[DFT (LDA)] VPtTe4 (space group #10), +2% biaxial strain in the (001) plane: magnetic moment per atom = 0.26 μB per atom
[DFT (r2SCAN)] CdNiV2O6 (space group #1): magnetic moment per atom = 0.40 μB per atom
[DFT-PBEsol] Ru3Al (space group #225), at 12 GPa: magnetic moment per atom = 0.28 μB per atom
[WC] Fe3Co2Ni (space group P4/mmm): magnetic moment per atom = 2.05 μB per atom
[DFT (r2SCAN)] CrPtAs (space group #189), on the lattice of CrNiAs: magnetic moment per atom = 1.04 μB per atom
[rev-vdW-DF2] B20 MnGe: magnetic moment per atom = 0.97 μB per atom; vs measured: saturation moment per atom = 1 μB (cubic B20 (FeSi type), ceramic, high-field magnetisation)
[DFT (r2SCAN)] Lu2IrNi (space group Fm-3m), on the lattice of Dy2IrNi: magnetic moment per atom = 0.00 μB per atom
[LAK] MnCuP (space group #62): magnetic moment per atom = 0.97 μB per atom
[DFT (r2SCAN)] Ge2FeVO6 (space group #15): magnetic moment per atom = 0.00 μB per atom
[TPSS] rhombohedral BiFeO3 (space group R3c), +2.25% biaxial strain in the (0001) plane, other dimensions held: magnetic moment per atom = 0.00 μB per atom; vs measured: BiFeO3 (perovskite): saturation moment per atom = 0.01 μB (in a saturating field, 5 K, weak ferromagnetism of canted antiferromagnet, epitaxial film, SQUID magnetometry)
[RPBE] Co3NiCu2 (space group #8), -2% uniaxial strain along [010]: magnetic moment per atom = 0.94 μB per atom
[DFT-PBE] MnP2GeS6, sheet, on the lattice of MnP2GeSe6: magnetic moment per atom = 0.50 μB per atom
[DFT-PBEsol] WFeB (space group #69): magnetic moment per atom = 0.00 μB per atom
[DFT-PBEsol] CrTiCN (space group #123), -3% uniaxial strain along [100] (remark: not the ground state): magnetic moment per atom = 0.47 μB per atom
[DFT (r2SCAN)] spinel ZnCr2S4 (space group #227), -0.5% uniaxial strain along [001]: magnetic moment per atom = 0.86 μB per atom; vs measured: unstrained ZnCr2S4 (Fd-3m): saturation moment per atom = 0.8571 μB (single crystal, in a saturating field, 1.5 K, pulsed-field magnetisation)
[DFT-PBE] Ta4Ni4Si7 (space group #139): magnetic moment per atom = 0.00 μB per atom